{"compound": "trigonal Sn5Ge2Si5", "space_group": "P3m1, No. 156", "method": "GGA-PBE", "E_form [eV/atom]": 0.18}
{"compound": "Pb2CuTeO6", "space_group": "I4/m", "method": "GGA-PBEsol", "E_form [eV/atom]": -0.99}
{"compound": "rhombohedral ordered SnS1.5Te0.5", "space_group": "R-3m, No. 166", "method": "DFT-LDA", "remark": "doubtful: it includes the strain energy of another functional's geometry", "E_form [eV/atom]": -0.38}
{"compound": "monoclinic MnCdTe2", "space_group": "Pm, No. 6", "method": "GGA-PBEsol", "E_form [eV/atom]": -0.15}
{"compound": "orthorhombic Ta2Si2CGe3", "space_group": "Cmm2, No. 35", "method": "GGA-PBE", "remark": "doubtful: it includes the strain energy of another functional's geometry", "E_form [eV/atom]": 0.26}
{"compound": "rhombohedral ordered ZnS0.8Se0.2", "space_group": "R3m, No. 160", "method": "GGA-PBE", "E_form [eV/atom]": -0.78}
{"compound": "orthorhombic TiTaHfN3", "space_group": "Imm2, No. 44", "method": "PBE+rVV10L", "remark": "doubtful: it includes the strain energy of another functional's geometry", "E_form [eV/atom]": -1.57}
{"compound": "Ti2TaNbB8", "space_group": "Pmmm", "method": "PET-OMat-S (machine-learned potential)", "E_form [eV/atom]": -0.88}
{"compound": "Cd4Pb2SeS5", "space_group": "P3m1", "method": "DFT-LDA", "E_form [eV/atom]": -0.55}
{"compound": "hexagonal Al3Y2Cd3", "space_group": "P-6m2, No. 187", "method": "PET-OMat-S (machine-learned potential)", "E_form [eV/atom]": 0.05}
{"compound": "Ga2BAs3", "space_group": "P3m1", "method": "r2SCAN meta-GGA", "E_form [eV/atom]": -0.15}
{"compound": "tetragonal Zr2Ba3O7", "space_group": "I4/mmm, No. 139", "method": "r2SCAN meta-GGA", "E_form [eV/atom]": -3.48}
{"compound": "tetragonal Pb3CdSeTe3", "space_group": "P4/mmm, No. 123", "method": "GGA-PBEsol", "E_form [eV/atom]": -0.34}
{"compound": "hexagonal AlHf", "space_group": "P-6m2, No. 187", "experimental value": "AlHf (Cmcm): formation enthalpy -79.79 kJ/mol (direct synthesis calorimetry)", "method": "GGA-PBEsol", "E_form [eV/atom]": -0.25}
{"compound": "rhombohedral AlInO3", "space_group": "R3c, No. 161", "method": "GGA-PBE", "remark": "doubtful: it includes the strain energy of another functional's geometry", "E_form [eV/atom]": -2.19}
{"compound": "Na4SrCS", "space_group": "P-6m2", "method": "PBE+D3(BJ)", "remark": "doubtful: it includes the strain energy of another functional's geometry", "E_form [eV/atom]": 0.02}